Computed values

Sr2Zr2N5 (P4/mmm) by SG4 → DOS near EF (about ±0.2 eV) 0.561 states/eV per atom, Hill shear modulus 38.96 GPa, VRH-averaged elastic modulus E 105.2 GPa, C11 189.2 GPa, C12 94.35 GPa, C13 84.87 GPa
AlB4N2P3 (R3m) by HSE06 → DOS near EF (about ±0.2 eV) 0.105 states/eV per atom
WRu (Pm-3m) by LDA → DOS near EF (about ±0.2 eV) 2.031 states/eV per atom, mean magnitude of the group velocity on the Fermi surface 3.351 10⁵ m/s, maximum atom-resolved spin moment 0.000 μB
CuCoAs (P4/nmm) by PBEsol → DOS near EF (about ±0.2 eV) 0.788 states/eV per atom, spin polarization near EF 9.27 %, C11 209.9 GPa, C12 108.0 GPa, C13 128.9 GPa, C33 286.6 GPa
TlRhFeHf (F-43m) by AM05 → DOS near EF (about ±0.2 eV) 0.312 states/eV per atom, mean magnitude of the group velocity on the Fermi surface 2.725 10⁵ m/s
Ni2CuAl5 (Imm2) by LDA → DOS near EF (about ±0.2 eV) 0.385 states/eV per atom
AuEuP (I-4m2) by HSE06 → DOS near EF (about ±0.2 eV) 0.120 states/eV per atom, spin polarization near EF 64.97 %, maximum atom-resolved spin moment 6.984 μB
Ta2Cr (I4/mmm) by LDA → DOS near EF (about ±0.2 eV) 1.085 states/eV per atom, mean magnitude of the group velocity on the Fermi surface 4.106 10⁵ m/s, Hill shear modulus 57.81 GPa, VRH-averaged elastic modulus E 160.8 GPa, C11 390.2 GPa, C12 164.4 GPa
Ga4AuAgPt2 (Pm) by r2SCAN+SOC → DOS near EF (about ±0.2 eV) 0.251 states/eV per atom
CoNiAl (P3m1) by LDA → DOS near EF (about ±0.2 eV) 0.984 states/eV per atom, spin polarization near EF -50.15 %, maximum atom-resolved spin moment 1.644 μB
Al3RhMg2 (R-3m), pressure: 15 GPa by r²SCAN → DOS near EF (about ±0.2 eV) 0.280 states/eV per atom
Fe2Si (P-3m1), (0001)-plane biaxial strain: +0.5% by PBEsol → DOS near EF (about ±0.2 eV) 0.587 states/eV per atom, spin polarization near EF 51.37 %, maximum atom-resolved spin moment 2.527 μB, spin-orbit-induced magnetic anisotropy energy (positive for an easy axis) -0.044 meV/atom, MAE density (easy axis if positive) -0.669 MJ/m³, orbital moment m_orb of the most strongly magnetic element 0.014 μB
Nb2PtTe6 (C2/m) by MS-B86bl → DOS near EF (about ±0.2 eV) 0.510 states/eV per atom
ordered Hf1.5Zr0.5C (Pm), uniaxial strain ε = +1% along [010] by WC → DOS near EF (about ±0.2 eV) 0.554 states/eV per atom
Sn2SeTe (P21/m), on the lattice of Ge2SeTe by rev-vdW-DF2 → DOS near EF (about ±0.2 eV) 0.189 states/eV per atom
B2 PtAl (Pm-3m) by GW (G₀W₀@PBEsol) → DOS near EF (about ±0.2 eV) 0.337 states/eV per atom, mean magnitude of the group velocity on the Fermi surface 10.04 10⁵ m/s
Fe4RhGa5 (P4/mmm) by LDA → DOS near EF (about ±0.2 eV) 0.901 states/eV per atom, spin polarization near EF -59.67 %, maximum atom-resolved spin moment 0.686 μB
Ni8W (I4/mmm) by mTASK → DOS near EF (about ±0.2 eV) 1.134 states/eV per atom
Cu2Sr3O5 (Cmmm) by optPBE-vdW → DOS near EF (about ±0.2 eV) 0.225 states/eV per atom
Pd2Hf5 (I4/mmm) by mBEEF → DOS near EF (about ±0.2 eV) 1.131 states/eV per atom
RuNbTi2N4 (P-6m2) by PBEsol → DOS near EF (about ±0.2 eV) 0.452 states/eV per atom
ordered W1.5Mo1.5Ni (P4mm), +1.5% shear, axes [001] and [110] by HSE06 → DOS near EF (about ±0.2 eV) 0.629 states/eV per atom, strain energy per atom 1.241 meV/atom, shear stress 1.958 GPa
AlB2-type CrB2, (0001)-plane biaxial strain: +1.5% by PBEsol → DOS near EF (about ±0.2 eV) 0.849 states/eV per atom, mean magnitude of the group velocity on the Fermi surface 2.770 10⁵ m/s, maximum atom-resolved spin moment 0.333 μB, strain energy per atom 3.123 meV/atom [experiment: CrB2 (P6/mmm): ordered moment = 0.5 μB (for Cr, in a cycloidal order, by neutron scattering, on a very thin sample)]
B2 AlRu (Pm-3m), +1.5% shear, axes [001] and [110] by OFR2 → DOS near EF (about ±0.2 eV) 0.775 states/eV per atom, mean magnitude of the group velocity on the Fermi surface 5.655 10⁵ m/s, strain energy per atom 1.264 meV/atom, shear stress 2.067 GPa